DFT-r2SCAN predicts that platinum incorporated on the palladium sublattice (Pt_Pd) (site 3 of 4) in TiPd₉Al₂ (P4/mmm, No. 123) (1-in-36 replacement) has a lattice parameter a of 3.888 Å, a unit-cell parameter c of 11.59 Å, a doped-site bond distance d_avg, averaged over the 12 nearest neighbours of 2.744 Å and a volumetric strain based on volume per atom of 0.040 %.
optB88-vdW predicts that Zr₂TiIr₂In₃ (Amm2, No. 38) has a mean density of states in a window of roughly ±0.4 eV centred on EF of 0.478 states/eV per atom.
optB86b-vdW predicts that neutral antisite gallium on the zirconium sublattice (Ga_Zr) in ZrNi₄Ga (F4̄3m, No. 216) (24-site supercell, all Δμ = 0 relative to the elemental phases) (remark: doubtful: it includes the strain energy of another functional's geometry) has a formation enthalpy of 1.6 eV.
optB88-vdW predicts that Ge₂BiSb₃Te₈ (Pm, No. 6) has an orientationally averaged effective hole mass (harmonic average) of 0.296 m0.
DFT-r2SCAN gives β-osmium tetraphosphide (0 0 1) (P1̄, No. 2) (slab thickness = 18.7 Å) an ionisation energy of 5.3 eV.
DFT-PBEsol predicts that tetragonal perovskite potassium manganese trifluoride (I4/mcm, No. 140) (remark: not the ground state) has a volume of 14 A^3/atom. In experiments on KMnF3 (Pm-3m), the volume is 14.68 Å³/atom (240 K, diffraction).
HISS predicts that neutral antisite palladium on the aluminum sublattice (Pd_Al) in PdNi₃Ga₃Al (R3, No. 146) (cell size N_atoms = 32) has a mean density of states in a window of roughly ±0.4 eV centred on EF of 0.319 states/eV per atom.
DFT-r2SCAN predicts that rhodium incorporated on the copper sublattice (Rh_Cu) (next to 8 Cu) in D03 Cu₃Al (1-in-24 replacement) has a mean density of states in a window of roughly ±0.4 eV centred on EF of 0.255 states/eV per atom.
DFT-r2SCAN predicts that the (100) surface of ZrRuPdGa (I-4m2) (8.4 Å film) has a surface energy of 1.9 J/m2.
r2SCAN+D3(BJ) predicts that sulfur incorporated on the selenium sublattice (S_Se) (site 7 of 8) in ordered Hf₀.₅Zr₀.₅SnSe₄ (P3m1, No. 156) (1-in-32 replacement) has a substitutional energy of -0.5 eV.
DFT-HSE06 predicts that Sr2ScRuO6 (R-3) (remark: not the ground state) has a computed maximum gap around the Fermi energy of 1.935 eV, a computed energy separation between the highest filled and lowest empty states of 1.935 eV and a highest spin moment of any atom of 1.845 Bohr magnetons. Experimentally, Sr2ScRuO6 (P21/c) has an ordered moment of 1.97 μB (for Ru, 3 K, neutron powder diffraction).
DFT-r2SCAN gives Ag₈Al (0 0 1) (I4/mmm, No. 139) (slab thickness = 6.1 Å) (remark: doubtful: the k-mesh, or the interpolation on it, may be too coarse) a mean density of states in a window of roughly ±0.2 eV centred on EF of 0.290 states/eV per atom.
DFT-HSE06 predicts that Zr6NbRh5 (Immm) has a mean density of states in a window of roughly ±0.4 eV centred on EF of 0.586 states/eV per atom.
r2SCAN+SOC predicts that Sc₆WSb₂ (101̄0) (P6̄2m, No. 189) (slab thickness = 19.6 Å) has a work function Φ of 3.1 eV.
DFT-HSE06 predicts that NaSr₃Sb₂H (Immm, No. 71) (remark: doubtful: it includes the strain energy of another functional's geometry) has an E_form of -1.0 eV/atom.
TM gives a neutral Nb vacancy (next to 4 Nb and 4 V) in Nb3V (Fm-3m) (32-atom cell) a mean density of states in a window of roughly ±0.4 eV centred on EF of 1.421 states/eV per atom.